Ba₃F₁₀Ni₂ (Amm2, orthorhombic); DFT (r2SCAN); maximum magnetic moment on an individual atom: 1.69 μB; magnetization: 0.00 T; energetic preference for ferromagnetism over the lowest-lying alternative ordering: -46 meV per magnetic atom
P₂Rb₃Y (Ibam, orthorhombic); hybrid DFT (HSE06); calculated minimum direct energy gap: 1.41 eV
α-BaO₈P₂Ti; DFT (r2SCAN); crystal density: 3.74 g/cc; signed distance to the hull of all other phases (positive above): -46 meV per atom; atomisation energy per atom: 5.99 eV per atom
VOF (Pmmn); r2SCAN+rVV10; crystal density: 4.44 g/cc; atomisation energy per atom: 5.81 eV per atom; vs measured: VOF (rutile, P42/mnm): density = 4.46 g/cm³ (directly observed density)
RbNbO(AsO4)Cl (P4/nmm); hybrid DFT (HSE06); calculated energy band gap: 4.81 eV
AuGdSn (F-43m, cubic); DFT (r2SCAN); maximum magnetic moment on an individual atom: 7.07 μB; magnetization: 0.00 T; energetic preference for ferromagnetism over the lowest-lying alternative ordering: -14 meV per magnetic atom
ClNaO₄ (F-43m, cubic); DFT (r2SCAN); E_form: -0.58 eV per atom; vs measured: ClNaO4 (Cmcm): formation enthalpy = -383.3 kJ/mol (298.15 K, evaluated thermochemical table)
Ac₂NiO₄ (I4/mmm, tetragonal); r2SCAN+U+rVV10; crystal density: 9.48 g/cc; signed distance to the hull of all other phases (positive above): -35 meV per atom
CuLiS (P4/nmm, tetragonal); HSEsol; calculated minimum direct energy gap: 2.33 eV; crystal density: 4.14 g/cc; signed distance to the hull of all other phases (positive above): 11 meV per atom
Cl₆Rb₂Si (Fm-3m, cubic); hybrid DFT (HSE06); calculated minimum direct energy gap: 4.42 eV
MgCr2TiO6 (R3); r2SCAN+U; maximum magnetic moment on an individual atom: 2.46 μB; magnetization: 0.70 T; energetic preference for ferromagnetism over the lowest-lying alternative ordering: 2 meV per magnetic atom
Cd₄MnS₅ (R3m, rhombohedral); DFT (r2SCAN); E_form: -0.86 eV per atom
BaNi₂O₈V₂ (R-3, rhombohedral); DFT-PBEsol; bulk modulus B: 74 GPa; shear elastic modulus: 42 GPa; Young's modulus (Y): 106 GPa
BeCuMg (Imma, orthorhombic); DFT-PBE; upper edge of the occupied d band: -2.38 eV
CoO₃Ti (R3c, rhombohedral); r2SCAN+U; maximum magnetic moment on an individual atom: 2.57 μB; magnetization: 0.00 T; energetic preference for ferromagnetism over the lowest-lying alternative ordering: -10 meV per magnetic atom; vs measured: CoO3Ti (R-3): ordered moment = 3.08 μB (for Co, at 1.5 K, by neutron diffraction, on a powder)
Eu2SeF2 (P-3m1); r2SCAN+rVV10; average volume per atom: 20.8 Å3/atom
Co₄SnZr₃ (I4/mmm, tetragonal); DFT (r2SCAN); E_form: -0.33 eV per atom
B₇H₂₉Mg₄ (C2, monoclinic); an optimally tuned hybrid; calculated energy band gap: 10.14 eV
Lu4O4SeS (P2/c); DFT-PBE; E_form: -3.06 eV per atom
As₆FeOs₂ (Pnnm, orthorhombic); DFT (r2SCAN); average volume per atom: 16.4 Å3/atom
Cr₂ORbS₂ (Pmma, orthorhombic); DFT (r2SCAN); E_form: -1.47 eV per atom
BeCS₂Sc₂ (R3m, rhombohedral); r2SCAN+rVV10; net magnetization: 0.00 Bohr magnetons per atom
CrGeTe3 (R-3); r2SCAN+rVV10 fit to orders, Monte Carlo; T_C from J_ij fitted to energies of spin configurations: 127 K; vs measured: Curie temperature = 68 K (bulk, Kerr rotation)
CsF₆RbV₂ (Fm-3m, cubic); r2SCAN+U; crystal density: 4.74 g/cc; signed distance to the hull of all other phases (positive above): 9 meV per atom
Au₂EuP₂ (I4/mmm, tetragonal); DFT (r2SCAN); E_form: -0.51 eV per atom
IrNb (P4/mmm, tetragonal); DFT-PBE; shear elastic modulus: 107 GPa; Young's modulus (Y): 282 GPa; vs measured: Young's modulus = 268 GPa (L1_0)
B₂N₂Ti₃ (R-3m, rhombohedral); DFT-PBE; net magnetization: 0.00 Bohr magnetons per atom
BiO₂Rb (C2/c, monoclinic); r2SCAN+rVV10; net magnetization: 0.00 Bohr magnetons per atom
Na4AuTlSn3 (Cc); DFT-PBE; crystal density: 5.23 g/cc; atomisation energy per atom: 2.34 eV per atom
CClN (R3m, rhombohedral); r2SCAN+D4; average volume per atom: 19.7 Å3/atom; vs measured: CClN (Pmmn): volume = 21.63 Å³/atom (diffraction)
PaAl4 (Imma); DFT (r2SCAN); net magnetization: 0.00 Bohr magnetons per atom
CaCu₂F₈ (I422, tetragonal); hybrid DFT (HSE06); calculated minimum direct energy gap: 4.00 eV